First-principles data

With DFT (PBEsol), we obtain for ScZrN2 in R-3m a full-QHA α_V/3 at 300 K (PBEsol) of 6.9 ppm/°C and a degree of compensation of positive thermal expansion by NTE modes at T = 300 K, calculated with PBEsol of 0.0 %. With DFT (PBE), we obtain for half-Heusler MgPtSn (wavelength: 633, thickness: 10) a lowest plasma energy E_p over electric-field directions of 7.01 eV, a transparency bandwidth above the lowest plasmon energy of 0.00 eV, a R(633 nm) of 82 %, a localized surface plasmon resonance quality factor −ε_1/ε_2 at 633 nm of 2.66, a L* of 84 and an a* value of 6. Calculations on CsRbSiTe₃ in C2/m with r2SCAN+rVV10 yield a dn_avg/dP of 87.00 10⁻³ per GPa, a maximum stress-optic coefficient of 67.5 per TPa, a highest AO figure of merit for longitudinal acoustic waves of 243.7 10⁻¹⁵ s³/kg and a highest value of the Brillouin figure n⁷p²/(ρv) of 1458 10⁻⁹ m² s/kg. Calculations on CaAl₂S₄ in I4̄ with r2SCAN+rVV10 yield a ρ_calc of 2.35 g/cc, an energy above the convex hull of competing phases of 54 meV per atom and a cohesive energy per atom of 4.73 eV per atom. With r2SCAN+rVV10, we obtain for La₃PSe₃ in Pm3̄m a computed E_g^dir of 1.00 eV. Calculations on cotunnite-type ZrO2 in Pnma with DFT (r2SCAN) yield a high-frequency dielectric constant ε_∞ of 5.77, a min ω_opt(Γ) of 112 cm⁻¹, a max. Gamma-point phonon frequency (incl. LO/TO splitting) of 714 cm⁻¹ and an average polar-mode frequency ⟨ω⟩ of 236 cm⁻¹. Measurements on ZrO2 (phase not stated) find an electronic permittivity of 4.8 (refractive index squared). With r2SCAN+rVV10, we obtain for double perovskite Cs₂NaYCl₆ a ρ_calc of 3.25 g/cc, an energy above the convex hull of competing phases of -30 meV per atom and a cohesive energy per atom of 4.03 eV per atom. With r2SCAN+D4, we obtain for Zn₂SeCl₂ in I4̄m2 an electron density-of-states effective mass of 0.29 m0, a minimum interband spacing to the next-higher band over near-edge electron states of 1.85 eV, a lightest principal electron mass of 0.28 m0, a maximum directional electron effective mass of 0.33 m0, an energy separation to the next conduction band at the CBM of 1.99 eV and a hole DOS mass of 5.75 m0. Calculations on LiClF₂ in C2 with r2SCAN+rVV10 yield a net magnetization of 0.00 μB per atom. Calculations on low-temperature monoclinic BiPO₄ (temperature: 300) with Boltzmann equation in r2SCAN yield an orientation-averaged phonon thermal conductivity at 300 K from r²SCAN Boltzmann transport calculations of 1.46 W/mK, a lowest principal lattice thermal conductivity at 300 K from the phonon Boltzmann equation with r2SCAN force constants of 1.25 W/mK, a ratio of maximum to minimum directional lattice thermal conductivity at 300 K from the Boltzmann transport equation with the r2SCAN functional of 1.42, a mean fractional phonon linewidth at T = 300 K from r²SCAN Boltzmann transport calculations of 4.1 % and a fraction of the phonon thermal conductivity carried by interband tunneling at 300 K (r2SCAN BTE) of 28 %. Calculations on TlFe₃Te₃ in P2₁/m with DFT (r2SCAN) yield a computed E_gap of 0.00 eV. Calculations on double perovskite Cs₂AgAsCl₆ with r2SCAN+rVV10 yield an electron effective mass m* of 0.36 m0. Calculations on Th₂GeN₂Se₂ in R3̄m with DFT (r2SCAN) yield a net magnetization of 0.00 μB per atom. With DFT (r2SCAN), we obtain for KY₃Zn₄Te₂ in R3m a formation energy of -0.90 eV per atom. With the learned potential PET-MAD, at its own relaxed structure and not DFT's, we obtain for Tc₃C in R3̄m a MLIP-relaxed volume of 12.29 Å^3/atom, a MLIP formation energy (MLIP-relaxed structures) of 0.189 eV per atom and a machine-learned force field energy above the hull of competing phases at MLFF-optimised geometries of 242 meV per atom. Calculations on PbCN2 in C2/m with hybrid DFT (HSE06) yield a computed E_g^dir of 2.88 eV. With rev-vdW-DF2, we obtain for AuBrCl2 in C2/m a computed E_g^dir of 0.86 eV. Calculations on Na2PtS2 in Immm with r2SCAN+rVV10 yield a ρ_calc of 5.19 g/cc, an energy above the convex hull of competing phases of 16 meV per atom and a cohesive energy per atom of 3.90 eV per atom. With r2SCAN+rVV10, we obtain for EuZnCl₄ in I4₁/a a formation energy of -2.14 eV per atom. Calculations on SbIO6 in R-3 with r2SCAN+rVV10 yield a ρ_calc of 6.26 g/cc, an energy above the convex hull of competing phases of 27 meV per atom and a cohesive energy per atom of 3.43 eV per atom. Calculations on Ca₃O₂(OH)₂ in P6₃mc with r2SCAN+rVV10 yield a ρ_calc of 2.88 g/cc, an energy above the convex hull of competing phases of 19 meV per atom and a cohesive energy per atom of 5.10 eV per atom. Calculations on Na2PtH4 in I4/mmm with PBEsol, with HSE06's band energies yield a μ_p in the basal plane of a uniaxial (tetragonal, trigonal or hexagonal) crystal of 1 cm²/Vs and an acoustic-phonon share of the inverse hole mobility 1/μ_h (nearest 5%) of 0.0 %. With r2SCAN+rVV10, we obtain for Pa5Bi3Sb in P63/mcm a volume of 27.0 Å^3/atom. With DFT (r2SCAN), we obtain for LiBiS₂ in I4₁/amd a ρ_calc of 5.38 g/cc, an energy above the convex hull of competing phases of 12 meV per atom and a cohesive energy per atom of 3.28 eV per atom. With r2SCAN+rVV10, for the best-conducting or the mean polarisation, we obtain for LuRh₃ in Pm3̄m a lowest plasmon energy for the electric field along the most conductive direction or averaged over directions of 3.22 eV. Calculations on YbRu2Ge2 in I4/mmm with DFT (r2SCAN) yield a maximum local magnetic moment of 0.31 μB, a volume magnetization μ_0M of 0.00 T, an absolute spin polarisation at the Fermi level of 0.0 % and a lowest energy among non-FM spin configurations, referenced to FM of -4 meV per magnetic atom. Experiment gives it an ordered moment of 2.9 μB (for Yb, give or take 0.3, the maximum of a sine-wave modulation, at 1.9 K, by neutron diffraction, on a polycrystal). Calculations on InAlSiO₄ in Pna2₁ with r2SCAN with independent particles and HSE06's gap, where absorption reaches 1 per μm (remark: by direct transitions alone, 0.37 eV above the indirect gap) yield a photon energy at which the absorption coefficient reaches 1 μm⁻¹ of 3.44 eV. Calculations on AlTeBr in Pca21 with r2SCAN+rVV10 yield a volume of 32.5 Å^3/atom. Calculations on Hg₂HfCl₆ in P312 with the Bethe-Salpeter equation (on r2SCAN's bands) yield a BSE-calculated electron–hole binding energy of the lowest-lying spin-singlet exciton of 0.595 eV, an energy offset ΔE of the lowest optically bright exciton from the lowest singlet state of 0.000 meV, a total oscillator strength f_tot of the first bright exciton of 3.94 per nm³, a lowest bright exciton oscillator strength for optimally polarised light of 11.8 per nm³ and an exciton singlet–triplet splitting of 546.7 meV. With r2SCAN+rVV10, we obtain for Ge3Br2Cl4 in P-1 a minimum optical vibrational frequency of 24 cm⁻¹ and a max. Gamma-point phonon frequency (incl. LO/TO splitting) of 291 cm⁻¹. Calculations on CaRh₆P₄ in P6̄m2 with DFT (PBE) yield a net magnetization of 0.00 μB per atom. Calculations on RbBrCl₄ in C2/m with r2SCAN+rVV10 with independent particles and HSE06's gap, where absorption reaches 1 per μm (remark: by direct transitions alone, 0.29 eV above the indirect gap) yield a photon energy at which the absorption coefficient reaches 1 μm⁻¹ of 3.85 eV.